Task: estimate the r2SCAN+rVV10 result for Mg3Mn2HgSe6 (P3m1) (with the lattice vectors of Mg3Mn2HgS6).
Answer: magnetic moment 0.83 μB per atom

Q: What does r2SCAN give for Ti2NbMoN4 (P-6m2)?
A: The theoretical band gap is 0.00 eV.

Q: What does WC give for WVRh6 (P-6m2)?
A: The density of states within about 0.2 eV of the Fermi level is 0.652 states/eV per atom.

Q: What does HSE06 give for Ag7P (Fm-3m) (remark: doubtful: it includes the strain energy of another functional's geometry)?
A: The formation energy is 0.12 eV per atom.

Task: estimate the LDA result for Li2SiSe3 (Imm2).
Answer: volume 21.7 Å³ per atom

Task: estimate the PBEsol result for SnPtS3Se (C2/m).
Answer: formation energy -0.44 eV per atom

Task: estimate the SOGGA11-X result for HfS3 (P21/m) (+3% [010] uniaxial strain).
Answer: theoretical smallest direct gap 3.887 eV
As measured, HfS3 (monoclinic ZrSe3-type, P21/m) has a smallest direct gap of 2.3 eV (nanostructure, UV-vis-NIR absorption).

Task: estimate the vdW-DF3-opt2 result for TiCrC2 (R3m).
Answer: density of states within about 0.2 eV of the Fermi level 0.081 states/eV per atom

Q: What does HSE06 give for PtIn2 (Fm-3m) ((111) in-plane biaxial strain of +2.4%) (remark: doubtful)?
A: The energy relative to the unstrained cell is 12.79 meV/atom.

Task: estimate the HSE06+D3 result for TeBr3 (Cm) (at 2 gigapascals).
Answer: volume 31.0 Å³ per atom

Task: estimate the PBEsol result for Nb6AlIn2C3 (Cm).
Answer: longitudinal speed of sound in a polycrystal 6.486 km/s, transverse speed of sound in a polycrystal 3.821 km/s and elastic Debye temperature 510.2 K

Q: What does PBEsol give for RbGeP (R3m)?
A: The lowest optical phonon at the zone centre (negative if imaginary) is 73.16 cm⁻¹, the mean lattice thermal conductivity at 300 K is 3.923 W/(m K), the lattice thermal conductivity across the c axis at 300 K is 4.665 W/(m K), the lattice thermal conductivity along the c axis at 300 K is 2.439 W/(m K) and the mean lattice thermal conductivity at 300 K with a single isotope of each element is 4.073 W/(m K).